DFT results

DFT-PBEsol gives Pb₂ZnOsO₆ [I4/m, #87] a total magnetic moment per atom of 0.15 μB per atom.
PBEsol+DMFT predicts that FeCo₂Sn [P4/mmm, #123] has a largest long-lived d-shell local moment in the paramagnetic state of 2.538 μ_B and an instantaneous d-shell moment (maximum over sites) of 2.732 μ_B.
r²SCAN+D3(BJ) predicts that C₄N₅S₃ [P1̄, #2] (biaxial ε∥ = -1%, (100) plane) has an a-axis length of 4.195 Å, a cell length b of 8.318 Å, a c-axis lattice parameter of 9.813 Å, a density of 2.217 g cm⁻³, a mean distance to the closest neighbouring atom of 1.427 Å and a shortest S–neighbor distance in the first coordination shell of 1.620 Å. In the lab, C4N5S3 (P-1) shows a = 4.446, b = 8.407, c = 9.671 Å (single crystal, 293 K, single-crystal X-ray diffraction, on the paper's own axes).
mBEEF predicts that Ti₆Nb₃FeCo₂ [Cmmm, #65] has a total magnetic moment per atom of 0.12 μB per atom.
GAM gives InAg₆Al [P4/mmm, #123] a DOS near EF (about ±0.2 eV) of 0.269 states/eV per atom.
SCAN+rVV10 predicts that Co3Pt2Al3 [R-3m] (on the lattice of Co3Pt2Ni3) has a DOS near EF (about ±0.2 eV) of 0.425 states/eV per atom, a spin polarization near the Fermi level of -33.05 % and a largest on-site spin moment of 1.846 μ_B.
HSEsol predicts that Hg₃Mg₃SSe₅ [P3m1, #156] has a computed Eg of 0.74 eV.
DFT (LDA) gives YSc₂Ga₃N₆ [Cm, #8] (cell parameters taken from YSc₂In₃N₆) (remark: doubtful: a control may not isolate what it is meant to, or may not be quite as described) a harmonic mean of the directional hole effective masses of 0.648 mₑ.
PBEsol+D3(BJ) gives anorpiment (arsenic trisulfide) [P1̄, #2] (remark: doubtful: it relaxed to a cell whose proportions differ from the given one's by over 8%) an electron effective mass of 0.45 mₑ.
mBJ predicts that In₃Ga₄AlP₈ [Pm, #6] has a strong-absorption edge at α = 10 × 10⁴ cm⁻¹ of 3.207 eV, a reflectivity R(λ = 589 nm) of 26.46 %, an index of refraction at 589 nm of 3.119, an imaginary refractive index (589 nm) of 0.023, an index of refraction at 193 nm of 1.659 and an imaginary refractive index (193 nm) of 2.828.
DFT-r2SCAN gives CsBaBi [P4/nmm, #129] (at 3 GPa) an elastic stiffness c13 of 19.11 GPa, an elastic stiffness c33 of 34.67 GPa, an elastic stiffness c44 of 0.96 GPa, a ν_VRH of 0.420, a longitudinal acoustic velocity (polycrystalline average) of 2.196 km s⁻¹ and a transverse wave speed cT in a polycrystalline solid of 0.814 km s⁻¹.
DFT-PBEsol gives RhC6N6H3 [P-31m] (-1.2% biaxial strain in the (0001) plane) (remark: doubtful) an electron effective mass of 1.97 mₑ.
DFT-r2SCAN gives Au3Ge [Pmmn] (remark: doubtful: it relaxed to a cell whose proportions differ from the given one's by over 8%) a formation enthalpy of 0.12 eV/atom.
BLYP predicts that FeMn₂PtNi₄ [Pmmm, #47] (remark: not the ground state) has a total magnetic moment per atom of 1.57 μB per atom.
r²SCAN0 gives carbon disulfide [Pnma, #62] a computed Eg of 5.06 eV.
SevenNet-l3i5 (machine-learned potential) predicts that BaNiPdP₄ [I4̄m2, #119] has a min. optical phonon freq. at Γ (imag. as negative) of 69.60 cm⁻¹.